Calculated properties

1. ZnNaI₃ (C2/m, no. 12): GW (G0W0 from r2SCAN) strong optical absorption onset E_onset at 10 μm⁻¹ 4.925 eV, optical reflectance for 589 nm light 10.80 %, real refractive index (589 nm) 1.979, extinction coefficient κ (λ = 589 nm) 0.000, real refractive index (193 nm) 2.457, extinction coefficient κ (λ = 193 nm) 0.682
2. U4Te3O4 (I4/mmm), +4.5% uniaxial strain along [001], other dimensions held: HSE06 (remark: doubtful) calculated energy band gap 0.00 eV
3. CdCu₂O₄ (I4₁/a, no. 88): PBEsol volume 10.7 Å3/atom
4. C22H12Se4 (P-1), on the lattice of C22H12S4: r2SCAN+rVV10 hole effective mass mh* harmonically averaged over directions 1.866 m0
5. TaSb₂PO₁₀ (Fmmm, no. 69), pressurized to 8 GPa: HSE06@PBE calculated energy band gap 4.00 eV
6. C₆H₃I₃ (C2/c, no. 15): r2SCAN+D3(BJ) hole effective mass mh* harmonically averaged over directions 1.365 m0
7. TiMn₂ZnO₆ (R3, no. 146): PET-OMat-S (machine-learned potential) volume 10.8 Å3/atom
8. Al₂Ti₆P (P6̄2m, no. 189): PBEsol volume 15.8 Å3/atom
9. CuSbTe2 (Amm2): HSE06 calculated energy band gap 0.00 eV
10. CuAu₂Pd₅ (I4/mmm, no. 139), +0.75% uniaxial strain parallel to [100]: SevenNet-0 (machine-learned potential) elastic strain energy 0.246 meV per atom, applied uniaxial stress (σ > 0 for tension) 0.647 GPa
11. InAuGeSe₂S₂ (C2, no. 5), +1.6% strain along the [100] axis, no transverse cell relaxation: r²SCAN electron effective mass 0.16 m0
12. RuN3O3Br (P63mc): DD-RSH-CAM+SOC calculated energy band gap 3.72 eV
13. Fe₄B₃ (C2/c, no. 15), [001], [010] shear strain component = +3%: PBEsol magnetic moment 0.88 μB/atom
14. Ni₂Rh₇ (P3̄1m, no. 162): PBEsol magnetic moment 0.04 μB/atom
15. InAgSr₆ (I4/mmm, no. 139): MACE-MPA-0 (machine-learned potential) volume 43.5 Å3/atom
16. Re₂TiS₄Se₂ (P3m1, no. 156), pressurized to 1 GPa: r2SCAN+D3(BJ) unit cell dimension a 3.322 angstrom, cell parameter along the c axis 18.40 angstrom, calculated density 6.670 g/cc, average nearest-neighbour interatomic distance 2.434 angstrom, shortest Se–neighbor distance in the first coordination shell 2.518 angstrom, maximum first-shell bond length around selenium 2.523 angstrom
17. PdIrHf (Cmcm, no. 63): HSE06 calculated energy band gap 0.00 eV
18. VNbTi₂O₈ (P2/m, no. 10): MACE-MPA-0 (machine-learned potential) Voigt–Reuss–Hill shear modulus 62.51 GPa, VRH Young's modulus 165.7 GPa, Poisson's ratio (Voigt–Reuss–Hill average) 0.326, longitudinal acoustic velocity (polycrystalline average) 7.322 km s⁻¹, transverse wave speed cT in a polycrystalline solid 3.725 km s⁻¹, θD^el 554.0 K
19. Lu2GeO2 (I4/mmm): MACE-MPA-0 (machine-learned potential) incompressibility 69 GPa
20. SnPb₄SeTe₄ (I4/mmm, no. 139): WC formation energy from the elements -0.40 eV atom⁻¹
21. Zr₄N₃ (Cmmm, no. 65), (001)-plane biaxial strain: -1.2%: r²SCAN calculated energy band gap 0.00 eV
22. RhLaSi₂ (Cmcm, no. 63): r²SCAN formation energy from the elements -1.00 eV atom⁻¹
23. scandium(III) phosphate (ScPO₄) (P6₂22, no. 180): HSE06 calculated minimum direct band gap 6.868 eV
24. InPd₂Pr (Fm3̄m, no. 225): OFR2 magnetic moment 0.54 μB/atom
25. Cu₃Ta (Fm3̄m, no. 225): PBEsol volume 13.0 Å3/atom
26. InIr₂Ta (P4/mmm, no. 123): PET-OMat-S (machine-learned potential) formation energy from the elements -0.32 eV atom⁻¹
27. Y2TaMoCSi2 (Cm): PET-OMat-S (machine-learned potential) formation energy from the elements -0.65 eV atom⁻¹
28. CsGeBiI₆ (P312, no. 149): MS0 electron effective mass 0.71 m0
29. CdP2 (Pna21), at 4 GPa: HSE06 volume 22.1 Å3/atom [measured: CdP2 (Pna21) at ambient pressure: volume 23.07 Å³/atom (diffraction)]
30. Ti₂SrO₄ (Cmcm, no. 63), keeping the CaTi₂O₄ lattice: mBEEF DOS within ~0.4 eV of EF 0.382 states/eV per atom
31. AlCu₉NiRu (P3m1, no. 156): PBEsol formation energy from the elements 0.07 eV atom⁻¹
32. Al₅InAs₅Sb (Cm, no. 8), keeping the InAl₅P₅Sb lattice: AM05 (remark: doubtful) electron effective mass 0.30 m0